First-principles data

Compound	Space group	Case	Method	V/N [Å3/atom]	measured
Sr3MnAsF5	P63mc	-	HSE06	18.6	-
AlSnO$_{2}$	#19	-	r2SCAN+rVV10	15.1	-
MnFeF$_{6}$	#1	-	r2SCAN+U	12.7	-
Cu$_{3}$NbO$_{4}$	#15	-	r²SCAN	13.0	-
Rb$_{2}$ZnSb$_{2}$Te$_{5}$	#62	-	HSEsol	35.4	-
Sr2YCoO5	Cc	-	r2SCAN+U	13.1	-
Hf$_{2}$O$_{3}$Se	#14	-	r2SCAN+rVV10	13.1	-
SrGePN$_{3}$	#82	-	r²SCAN	16.8	-
Ta2MoFe6	R-3m	-	GGA-PBEsol	12.2	-
Ti$_{2}$Cr$_{2}$GaC$_{3}$	#194	-	GGA-PBEsol	10.4	-
Ca3YTe4	C2/m	-	r²SCAN	31.3	-
C40 chromium disilicide	#180	-	r²SCAN	11.6	volume = 12.02 Å³/atom (diffraction)
Bi$_{2}$Mg$_{10}$Te$_{7}$	#36	-	r2SCAN+rVV10	32.6	-
SrCoO2	Pca21	-	r²SCAN	14.5	-
RbAgSnBi$_{2}$	#164	-	r²SCAN	35.7	-
CrFeP2	Pmn21	-	r²SCAN	12.3	-
lammerite (copper arsenate)	#14	-	r2SCAN+U	11.4	volume = 11.37 Å³/atom (diffraction)
Sr3Al5P	Pmmn	-	r²SCAN	25.5	-
Sc$_{2}$Ge$_{2}$SeF$_{13}$	#2	-	r2SCAN+rVV10	14.2	-
Cu$_{4}$WSe$_{5}$	#139	-	r2SCAN+rVV10	18.8	-
Cu5AlO3S	Cmc21	no spin	r2SCAN+rVV10	12.8	-
manganese metastannate	#161	-	r2SCAN+U	11.8	MnSnO3 (R-3): volume = 12.02 Å³/atom (diffraction)
NiPd2O5	P-1	-	r2SCAN+U	10.9	-
Mo$_{2}$CoNiPt$_{3}$	#12	-	r²SCAN	13.9	-